When substitutional Y on the Zr site (site 2 of 3) in Zr3TiSb2As2 [P3m1] (1 in 12) is calculated with r²SCAN, the a-axis length is 3.901 Å, the c-axis length is 13.25 Å, the average distance from the impurity site to the 6 nearest atoms is 2.886 Å and the ΔV_atom/V_atom is 1.143 %. When melilite-type Sr2MgSi2O7 is calculated with GW (G₀W₀@r2SCAN), the theoretical widest DOS gap near the Fermi level EF is 7.093 eV and the theoretical E_LUMO − E_HOMO is 7.093 eV. As measured, it has an optical gap of 7.0 eV (roughly, between 10 K and room temperature, from the excitation spectra of Eu²⁺). When substitutional As on the Pb site in CsKCdPb [Ama2] (1 in 8) is calculated with r²SCAN, the a-axis length is 6.678 Å, the unit-cell parameter b is 8.952 Å, the c-axis length is 11.46 Å, the average distance from the impurity site to the 2 nearest atoms is 2.654 Å and the ΔV_atom/V_atom is -2.242 %. We ran HSEsol on MnB [Cmcm] and found that its density of states N(E) averaged over approximately EF ± 0.4 eV is 0.267 states/eV per atom, its spin polarization P close to the Fermi level is -20.28 % and its maximum local spin moment is 2.976 μ_B. When VRh [P2/m] is calculated with r²SCAN, the theoretical Eg is 0.00 eV. When substitutional Bi on the S site (site 4 of 4) in 6R-TaS2 (1 in 16) is calculated with HSE06+D3(BJ), the density of states N(E) averaged over approximately EF ± 0.4 eV is 0.343 states/eV per atom. When a neutral F self-interstitial in TlPdF3 [Pm-3m] (40-atom cell) is calculated with r²SCAN, the maximum host-atom displacement is 0.373 Å. We ran GGA-PBEsol on Cu3Sn [I4/mmm] and found that its density of states N(E) averaged over approximately EF ± 0.4 eV is 0.273 states/eV per atom.